Simulation summary

DFT-r2SCAN predicts that SrCu3S2O2 [Amm2] has a volume of 17 Å3/atom.
DFT-r2SCAN predicts that Ga2Al2PAs3 [Fmm2, No. 42] (+0.75% equibiaxial strain in (001)) (remark: without LO-TO splitting) has a highest-frequency Γ mode without LO–TO splitting of 412 cm^-1.
PET-OMat-S (machine-learned potential) predicts that ScHf4Ti [Amm2, No. 38] ((100) biaxial strain, ε∥ = +2.4%, ε⊥ = 0) has a lowest q = 0 optical phonon frequency ν_opt (minus sign if imaginary) of 85.34 cm^-1.
DFT-PBEsol predicts that KRbNaInF6 [F-43m] has a polycrystalline shear modulus in the Voigt-Reuss-Hill approximation of 22.71 GPa, a VRH-averaged elastic modulus E of 57.68 GPa, a highest phonon frequency at q = 0 for the cell used in the calculation of 510.7 cm^-1, a polycrystalline Poisson's ratio ν (Hill average) of 0.270, an isotropic aggregate VP of 4.304 km/s and a speed of sound (shear waves, polycrystal) of 2.417 km/s.
optB86b-vdW gives Fe3PtB2 [Fmm2, No. 42] a DOS within ~0.2 eV of EF of 0.594 states/eV per atom, an electron spin polarization in an energy window around EF of -20.29 % and a largest local spin magnetic moment μ_spin of 2.203 Bohr magnetons.
AM05 predicts that BaMgHg2Al2 [P-3m1, No. 164] has a ΔHf of -0.4 eV per atom.
DFT-PBEsol gives ordered Mg0.8Cd0.2Te [R3m, No. 160] a bulk modulus of 37 GPa.
r2SCAN+D3(BJ) predicts that Ba3Lu4O9 [R32] (-2% biaxial strain in the (0001) plane) has a calculated lowest direct band-gap energy E_dir of 3.638 eV. As measured, unstrained Ba3Lu4O9 (R3) has a band gap of 5.64 eV (powder, diffuse reflectance).